Calculated properties

Formula & Symmetry & Case & Method & Remark & Result & measured \\
\hline
AlSb$_2$(010) surface & #36 & - & r²SCAN+rVV10 & - & surface energy 0.17 J/m2 & - \\
ScZrCo$_2$Si$_2$ & #189 & - & DFT (r2SCAN) & - & mean energy of a set of vacancies 2.18 eV & - \\
Ir2Ge5 & C2/c & (100) surface & BEEF-vdW, on RPBE's structures & - & adsorption energy of H by BEEF-vdW 0.02 eV; adsorption energy of CO by BEEF-vdW -0.94 eV; adsorption energy of H less that of CO by BEEF-vdW 0.97 eV & - \\
Cu$_2$HgSiTeS$_3$(001) surface & #8 & - & DFT (r2SCAN) & perhaps lowered by a distortion & surface energy 0.58 J/m2 & - \\
LaMoSbO$_6$ & #113 & - & DFT (r2SCAN) & - & density 5.29 g/cm³; energy above competing phases 56 meV/atom; cohesive energy 5.67 eV/atom & - \\
La2Fe14B & P42/mnm & - & DFT (r2SCAN) & - & largest atomic moment 3.00 μB; magnetisation 1.65 T; size of the spin polarisation at Fermi level 26 %; lead of parallel spins over the best other order 43 meV per magnetic atom & saturation magnetisation 1.38 T (single crystal, 300 K) \\
Mg$_8$Mo$_{16}$O$_{31}$F & #8 & - & r²SCAN+U & - & formation energy -2.23 eV/atom & - \\
ThCr2Si2-type BaRu2As2 & I4/mmm & - & DFT (r2SCAN) & - & shear modulus 42 GPa; Young's modulus 108 GPa & - \\
NiAs-type MnSe & - & - & DFT (r2SCAN) & - & volume 19.8 Å³/atom & MnSe (P63mc): volume 24.70 Å³/atom (diffraction) \\
L21 Ni$_2$HfAl & - & - & DFT (r2SCAN) & - & formation energy -0.64 eV/atom & formation enthalpy -232.8 kJ/mol, or -0.6032 eV/atom (high-temperature direct synthesis calorimetry) \\
ScHfVAl$_3$(11$\bar{2}$0) surface & #160 & - & DFT (r2SCAN) & - & work function 4.36 eV & - \\
LaLuSe$_3$(011) surface & #62 & - & r²SCAN+rVV10 & - & ionization energy 5.56 eV & - \\
Mg$_6$Rh$_5$Au(001) surface & #65 & - & DFT (r2SCAN) & - & surface energy 1.69 J/m2 & - \\
Th$_3$As$_5$S(001) surface & #12 & - & DFT (r2SCAN) & - & adsorption energy of whole H2O in r2SCAN -0.83 eV & - \\
Ga$_3$SnRu$_4$(BO$_3$)$_8$ & #2 & - & DFT (r2SCAN) & the magnetic order is undecided & largest atomic moment 0.47 μB; magnetisation 0.10 T; size of the spin polarisation at Fermi level 100 %; lead of parallel spins over the best other order 0.1 meV per magnetic atom & - \\
SrTh(BO$_3$)$_2$ & #26 & - & hybrid DFT (HSE06) & - & static dielectric constant 15.3 & - \\
Zr2Be2C3 & R-3m & - & DFT (r2SCAN) & - & net magnetic moment 0.00 μB/atom & - \\
Ba4C7 & P212121 & - & hybrid DFT (HSE06) & - & calculated band gap 1.80 eV & - \\
Zr5Ta4C5N4 & P-3m1 & no spin & DFT (r2SCAN) & - & formation energy -1.21 eV/atom & - \\
ordered LiSrSb$_{0.75}$As$_{0.25}$ & #31 & - & r²SCAN+rVV10 & - & formation energy -1.15 eV/atom & - \\
CdIn$_2$GeP$_4$ & #31 & - & r²SCAN+rVV10 & - & shear modulus 36 GPa; Young's modulus 92 GPa & - \\
Y$_2$Zr$_3$Ta$_2$C$_6$ & #166 & - & DFT (r2SCAN) & - & volume 14.2 Å³/atom & - \\
GaVI$_2$Br(010) surface & #63 & - & r²SCAN+rVV10 & about 0.6 eV less on a face of like energy; the crystal distorts in a learned potential & semilocal electron affinity 4.13 eV; semilocal ionisation energy 5.28 eV & - \\
Ag$_{15}$Cd$_8$ZnAlGe$_7$Se$_{32}$ & #1 & - & HSEsol & - & density 5.71 g/cm³; energy above competing phases 22 meV/atom & - \\